Calculated properties

* In₄AlP₂As₃ (#44), S_P center (next to 4 In), 1 in every 6 substituted: r²SCAN lattice parameter along the a axis 4.206 Å, b 4.216 Å, unit-cell edge length c 29.83 Å, average nearest-neighbor distance at the 4-coordinate dopant site 2.644 Å, ΔV/V (per-atom volumes) 1.109 %
* TiS (P-6m2), O substituting for S, 1 in 18: r²SCAN lattice parameter along the a axis 3.246 Å, unit-cell edge length c 3.191 Å, average nearest-neighbor distance at the 6-coordinate dopant site 2.357 Å, ΔV/V (per-atom volumes) -1.812 %
* ordered Si₀.₅Sn₀.₅ (#82): r²SCAN lattice parameter along the a axis 9.465 Å, unit-cell edge length c 5.999 Å
* CoNiAl₆ (#160): GGA-PBEsol lattice parameter along the a axis 2.766 Å, unit-cell edge length c 51.90 Å
* SrCd2As2 (P-3m1): r²SCAN lattice parameter along the a axis 4.482 Å, unit-cell edge length c 7.456 Å [lab value: a = 4.46, c = 7.42 Å]
* La₂Pd₃AgP₄ (#115): r²SCAN lattice parameter along the a axis 4.366 Å, unit-cell edge length c 9.694 Å
* AgIn₄AlTe₈ (#111): r²SCAN lattice parameter along the a axis 6.278 Å, unit-cell edge length c 12.55 Å
* Pd3InSn (C2/m): r²SCAN lattice parameter along the a axis 9.862 Å, b 4.033 Å, unit-cell edge length c 8.678 Å, calculated density 10.67 g/cm^3, mean NN distance 2.720 Å, cell angle beta (conventional cell) 94.11 deg